| compound | space group | system | theory | remark | result | observed |
|---|---|---|---|---|---|---|
| spinel zinc gallate | #227 | neutral vacant O site, O-rich | r²SCAN | - | formation energy 5.4 eV | - |
| AlO$_9$V$_3$ | #15 | - | r2SCAN+U | - | energy of a vacancy of O in a face 2.83 eV | - |
| S$_7$Sc$_5$(001) slab | #12 | - | GGA-PBEsol | - | surface energy 0.6 J/m2 | - |
| FeRh5Al4 | P4/mmm | (105) surface | r²SCAN | - | surface energy 2.1 J/m2 | - |
| Au$_2$BaZn$_3$(201) slab | #12 | - | r²SCAN | - | surface energy 0.7 J/m2 | - |
| Zr5N4 | P-3m1 | (10-13) surface | RPBE | - | adsorption energy of CO by RPBE -2.568 eV | - |
| Ba$_3$O$_6$Se(21$\bar{3}$1) slab | #148 | - | r2SCAN+rVV10 | - | surface energy 0.9 J/m2 | - |
| Ag$_2$GeSSe$_2$ | #36 | - | HSE06 with spin-orbit coupling where it matters, averaged at 300 K, over all directions | - | mean hole mass in HSE06 1.03 mₑ | - |
| Nb$_2$O$_6$SrTi$_2$ | #123 | - | HSE | - | net magnetic moment 0.0 μB/atom | - |
| InNa$_3$S$_3$ | #15 | - | r²SCAN | - | calculated least direct gap 2.84 eV | - |
| InO$_9$V$_3$(101) slab | #15 | - | r²SCAN | on (101), nearest to O | barrier to splitting adsorbed H2 in r2SCAN 1.63 eV; barrier to splitting gaseous H2 in r2SCAN 1.478 eV; transition-state energy for splitting H2 in r2SCAN 1.48 eV | - |
| Ca2ZrO4 | Pbam | interstitial Na | r2SCAN, against HSE06's band edges | - | defect's donor level, below the conduction-band bottom 0.67 eV; defect's deepest level, from the nearer band edge 0.67 eV | - |
| beta-iron(II) selenide | #129 | - | r2SCAN+rVV10 | - | exfoliation energy 20.12 meV/Å² | - |
| AgAuSnTe$_3$(001) slab | #11 | - | the study of adsorption in HSE06+D4 (starting from r2SCAN+rVV10's structures) | on one of two sides that nearly tie | adsorption energy of H by HSE06+D4 -0.05 eV; adsorption energy of CO by HSE06+D4 -0.16 eV; adsorption energy of H less that of CO by HSE06+D4 0.11 eV | - |
| Bi$_2$O$_{10}$Se$_3$(30$\bar{1}$) slab | #15 | - | r2SCAN+rVV10 | - | surface energy 0.5 J/m2 | - |
| 4Hc-tantalum diselenide | #186 | - | r2SCAN+rVV10 | - | barrier to sliding 1.54 meV/Å²; barrier to sliding, at the harder gap if there are two 1.62 meV/Å² | - |
| SrCu6Si2 | P4/mmm | (113) surface | r²SCAN | - | work function 3.8 eV | - |
| Ge$_2$Hf$_2$Zr(211) slab | #127 | - | RPBE | - | adsorption energy of H by RPBE -1.06 eV | - |
| Ti6Pd7Al16 | Fm-3m | (111) surface | r2SCAN+rVV10 | - | surface energy 1.8 J/m2 | - |
| B$_4$Fe$_2$V | #71 | - | r²SCAN | - | density 6.13 g/cm³; energy above competing phases 3 meV/atom; cohesive energy 6.02 eV/atom; states at Fermi level 0.38 per eV per atom | - |
| anatase TiO2 | I41/amd | interstitial Ni | r2SCAN, against HSE06's band edges | - | defect's deepest level, from the nearer band edge 1.74 eV | - |
| Nb2Pd3Se8 | Pbam | - | HSE | - | calculated band gap 1.0 eV | - |
| As$_2$Ni$_4$Sr | #136 | - | r2SCAN+rVV10 | - | volume 15 Å³/atom | - |
| Pb$_2$Pd$_3$Se$_2$ | #166 | - | r²SCAN | - | density 9.73 g/cm³; energy above competing phases 6 meV/atom; cohesive energy 3.74 eV/atom; states at Fermi level 0.38 per eV per atom | Pb2Pd3Se2 (phase not stated): density = 9.89 g/cm³ (experimental density) |
| LaCuOTe (lanthanum copper oxytelluride) | #129 | - | TASK | - | calculated band gap 1.9 eV | band gap = 2.29 eV (powder, 293 K, diffuse reflectance) |
| BS$_5$Ta$_4$ | #12 | - | r²SCAN | - | bulk modulus 93 GPa | - |
| Co$_2$PdS$_4$ | #227 | - | r²SCAN | - | density 5.40 g/cm³; energy above competing phases 31 meV/atom; cohesive energy 4.10 eV/atom; states at Fermi level 0.53 per eV per atom | - |
| GeO$_3$Tl$_2$ | #36 | - | r2SCAN+rVV10 | - | net magnetic moment 0.0 μB/atom | - |
| Cd$_2$GePt$_3$ | #166 | - | r²SCAN | - | volume 17 Å³/atom | - |
| Ge$_4$ScZr(113) slab | #38 | - | r²SCAN | - | surface energy 1.3 J/m2 | - |
| NiWO4 | P2/c | - | r2SCAN+U, with HSE06's ε∞ | - | highest vibration at Γ, with the longitudinal shift 902 cm⁻¹ | - |
| Bi$_2$MgO$_6$Sn | #14 | - | r2SCAN+rVV10 | - | net magnetic moment 0.0 μB/atom | - |